Calculations on FeCoB (Pbcm) with LAK yield a net moment of 1.3 μB per atom. With DFT (LDA), we obtain for γ′-Ni3Ga a net moment of 0.1 μB per atom. Experimentally, Ni3Ga (Pm-3m) has a saturation moment per atom of 0.122 μB (doped with 1 at.% Fe; printed per Fe atom, magnetization). Calculations on Ti2Ni2GeSi (P21/m) (+1% biaxial strain in the (010) plane, other dimensions held) with DFT (LDA) (remark: doubtful: the average over energy may be far from the value at the Fermi level itself, and can even change the other way) yield a density of states within about 0.4 eV of the Fermi level of 0.516 states/eV per atom. With DFT-PBEsol, we obtain for Cs2CuBiBr6 (P4/mmm) a volume of 34 Å³ per atom. With HSE06@PBE, we obtain for Cs2PbSnI6 (Pmc21) a calculated smallest direct gap of 2.774 eV. Experimentally, Cs2PbSnI6 (alloy, Pnma) has a band gap of 1.35 eV (film, optical absorption onset). Calculations on Li2TaNbO6 (C2) (-4.5% biaxial strain in the (001) plane, other dimensions held) with DFT-PBE yield a mean distance to the nearest neighbour of 1.955 Å, a shortest distance from Nb to its first shell of neighbours of 1.943 Å and a longest distance from Nb to its first shell of neighbours of 2.024 Å. Calculations on CoCuAl2 (P4/mmm) with DFT-PBE yield a density of states within about 0.2 eV of the Fermi level of 0.375 states/eV per atom, a mean Fermi velocity of 5.692 10⁵ m/s, a spin polarisation near the Fermi level of 1.69 % and a largest spin moment on one atom of 0.506 μB. Calculations on HfSi3C2Ge2 (Cmm2) with PET-MAD-S 1.6 (machine-learned potential) yield a shear modulus (Hill average) of 38.66 GPa, a Young's modulus (Hill average) of 104.3 GPa, a Poisson's ratio (Hill average) of 0.349, a longitudinal speed of sound in a polycrystal of 5.460 km/s, a transverse speed of sound in a polycrystal of 2.629 km/s and an elastic Debye temperature of 349.0 K. With MEAM (force field), we obtain for one-dimensional long-period superstructure PdCu3 (P4/mmm) a volume of 12 Å³ per atom. As measured, PdCu3 (P4mm) has a volume of 12.61 Å³/atom (diffraction). With DFT-PBEsol, we obtain for Mo2Cr2CN3 (P3m1) a density of states within about 0.4 eV of the Fermi level of 0.520 states/eV per atom. Calculations on BiVSe2Te2 (P2/m) with PBE+D3(BJ) yield a volume of 26 Å³ per atom. With DFT-r2SCAN, we obtain for Sr2HfTiO6 (Amm2) (+2.4% uniaxial strain along [100]) a volume of 13 Å³ per atom.